Calculated properties

When RbKMn₂F₈ (rubidium potassium manganese fluoride) (C2/m) is calculated with DFT (r2SCAN), the net magnetic moment is 0.33 μB/atom.
We ran DFT (LDA) on Sr₂RuSnO₆ (strontium ruthenium tin oxide) (C2/m) (+4.5% shear, axes [010] and [001]) and found that its net magnetic moment is 0.20 μB/atom.
When RhCoAl₂ intermetallic (P4/mmm) is calculated with DFT (LDA), the net magnetic moment is 0.00 μB/atom.
We ran DFT (r2SCAN) on Fe₃Co₄Pt intermetallic (Cmmm) and found that its net magnetic moment is 2.03 μB/atom.
We ran PW91 on copper iron tin selenide (Cu₂FeSnSe₄) (Fmm2) (under biaxial strain of -2.4% in the (100) plane) and found that its net magnetic moment is 0.00 μB/atom.
We ran DFT (r2SCAN) on NaMn4Co3O12 (Im-3) and found that its net magnetic moment is 1.00 μB/atom.
When AgCu₂VO₄ (silver copper vanadium oxide) (C2/c) is calculated with DFT (r2SCAN), the net magnetic moment is 0.00 μB/atom.
We ran DFT (PBEsol) on MnCrSTe (P3m1) and found that its net magnetic moment is 0.23 μB/atom.
We ran optB88-vdW on Mn2AsBr (P3m1) and found that its net magnetic moment is 0.00 μB/atom.
When Co₂NiCu₂ intermetallic (R3m) ((0001) biaxial strain, ε∥ = -1.5%, ε⊥ = 0) is calculated with DFT (PBEsol), the net magnetic moment is 0.70 μB/atom.
We ran PBE+U on Sn₃FeO₂F₁₀ (C2/m) and found that its net magnetic moment is 0.29 μB/atom.
We ran DFT (PBEsol) on Mn₂AlC₂ (manganese aluminum carbide) (Cmmm) (in the unit cell of Mn₂AlB₂) and found that its net magnetic moment is 0.54 μB/atom.
We ran revPBE on Mn3FeSi4 (R3) and found that its net magnetic moment is 0.36 μB/atom.
We ran DFT (PBEsol) on lacunar spinel GaMo₄Se₈ (under biaxial strain of -1.2% in the (110) plane) and found that its net magnetic moment is 0.07 μB/atom.
When Sr₂Ca₂Mn₂O₇ (strontium calcium manganese oxide) (P2₁/c) is calculated with DFT (r2SCAN), the net magnetic moment is 0.62 μB/atom.
When CaCoCO2 (P4/mmm) is calculated with DFT (PBE), the net magnetic moment is 0.05 μB/atom.
We ran DFT (r2SCAN) on Ag₆V₂O₇ (silver vanadium oxide) (P2/c) and found that its net magnetic moment is 0.00 μB/atom.
We ran DFT (PBEsol) on Co2TiAg (Pmm2) (on the lattice of Co2NiAg) and found that its net magnetic moment is 0.31 μB/atom.
When Nd₂NiO₄ (neodymium nickel oxide) (Fmmm) is calculated with DFT (r2SCAN), the net magnetic moment is 0.00 μB/atom.
We ran DFT (r2SCAN) on MoCoZn₂ intermetallic (P4/mmm) and found that its net magnetic moment is 0.46 μB/atom.
We ran DFT (PBE) on HfMnP (hafnium manganese phosphide) (Pnma) and found that its net magnetic moment is 0.63 μB/atom. Measurements on it find a saturation moment per atom of 0.6667 μB (orthorhombic TiNiSi-type, 2 K, magnetometry).
We ran DFT (PBEsol) on Mo₄MnFeB₄ (molybdenum manganese iron boride) (P4/m) (under biaxial strain of +3% in the (001) plane) and found that its net magnetic moment is 0.40 μB/atom.
We ran DFT (PBE) on MnIrGe (manganese iridium germanide) (Pnma) and found that its net magnetic moment is 1.23 μB/atom.
We ran DFT (PBE) on cubic perovskite monostrontium ruthenate (at 2.5 gigapascals) and found that its net magnetic moment is 0.36 μB/atom. In experiments on SrRuO3 (orthorhombic perovskite, Pnma) at ambient pressure, the saturation moment per atom is 0.28 μB.